Simulation summary

## MnRbCl4 (space group R-3)
r2SCAN+U+rVV10 results
calculated band gap Eg: 1.1 eV

## tetragonal thallium monofluoride (space group P4/nmm)
DFT-HSE06 results
calculated band gap Eg: 4.1 eV

## LiBaMnO4 (space group P63)
DFT-PBE results
calculated band gap Eg: 1.5 eV

## hexagonal molybdenum(IV) telluride
DFT-HSE06 results
calculated band gap Eg: 1.5 eV
expt.: band gap = 1.0 eV (single crystal, resistivity versus temperature)

## AuLuGe (space group F-43m)
DFT-r2SCAN results
calculated band gap Eg: 0.0 eV

## UGdBa2O6 (space group Fm-3m)
DFT-HSE06 results
calculated band gap Eg: 3.9 eV

## AgCrSe2 (space group P63mc)
DFT-HSE06 results
calculated band gap Eg: 0.9 eV
expt.: AgCrSe2 (ordered layered phase, R3m): band gap = 0.5 eV (single crystal, optical conductivity from reflectivity)

## Al7Ga2Pt6 (space group R-3)
DFT (LDA) results
calculated band gap Eg: 0.0 eV

## KMn2CuSb2 (space group I41md)
DFT-r2SCAN results
calculated band gap Eg: 0.7 eV

## InCu3K2S4 (space group P42/mcm)
DFT-PBE results
calculated band gap Eg: 0.6 eV

## ScY3O6 (space group R-3), NM calculation
DFT-PBE results
calculated band gap Eg: 4.6 eV

## Ca3Cu2Zn2P4 (space group P-3m1)
DFT-HSE06 results
calculated band gap Eg: 0.7 eV